Simulation summary

GGA-PBEsol run on In2Al4NSb5 (P3m1), at 6 GPa finished: mean atomic volume = 25.0 A^3/atom
GFN1-xTB (tight binding) run on trigonal AlGaIn4N6 (P3m1, No. 156), +2% axial strain in the [11-20] direction finished: mean atomic volume = 15.8 A^3/atom
GGA-PBEsol run on pyrochlore cadmium niobate finished: mean atomic volume = 12.7 A^3/atom [experiment: volume 12.67 Å³/atom (diffraction)]
GGA-PBE run on tetragonal ZrHfN2 (P4/mmm, No. 123), P = 6 GPa finished: mean atomic volume = 11.6 A^3/atom
DFT-LDA run on alpha-elemental iron finished: mean atomic volume = 10.6 A^3/atom [experiment: volume 11.84 Å³/atom (diffraction)]
MS2 run on tetragonal Mn2SeTe (P4/mmm, No. 123) (remark: not the ground state) finished: mean atomic volume = 21.9 A^3/atom
GGA-PBEsol run on MgZnO2 (Pm), -1% biaxial strain in the (010) plane finished: mean atomic volume = 11.8 A^3/atom
GGA-PBEsol run on cubic WHfEuKO6 (F-43m, No. 216) finished: mean atomic volume = 12.9 A^3/atom
PET-OMAD-S (machine-learned potential) run on cubic PbFCl (F-43m, No. 216) finished: mean atomic volume = 22.9 A^3/atom [experiment: PbFCl (P4/nmm): volume 20.40 Å³/atom (diffraction)]
PET-OMat-S (machine-learned potential) run on rhombohedral BiPt2Y2Sb (R3m, No. 160) finished: mean atomic volume = 24.8 A^3/atom
GGA-PBE run on CrNbC2 (P4/mmm) finished: mean atomic volume = 10.3 A^3/atom
GGA-PBE run on orthorhombic magnesium chromite (Cmc2_1, No. 36) finished: mean atomic volume = 9.5 A^3/atom [experiment: MgCr2O4 (Fd-3m): volume 10.33 Å³/atom (diffraction)]
GFN1-xTB (tight binding) run on willemite-II trisilicon tetranitride (I-43d, No. 220) finished: mean atomic volume = 10.4 A^3/atom [experiment: Si3N4 (P63/m): volume 10.39 Å³/atom (150 K, diffraction)]
SevenNet-0 (machine-learned potential) run on WMoIrCu (Pmm2) finished: mean atomic volume = 14.5 A^3/atom
MACE-MPA-0 (machine-learned potential) run on Ag5Cl4Br (C2/m), +3% biaxial strain in the (001) plane finished: mean atomic volume = 23.3 A^3/atom
GGA-PBEsol run on orthorhombic lead zirconate titanate 50/50 (Pmm2, No. 25), (001) biaxial strain, ε = -0.75% finished: mean atomic volume = 13.6 A^3/atom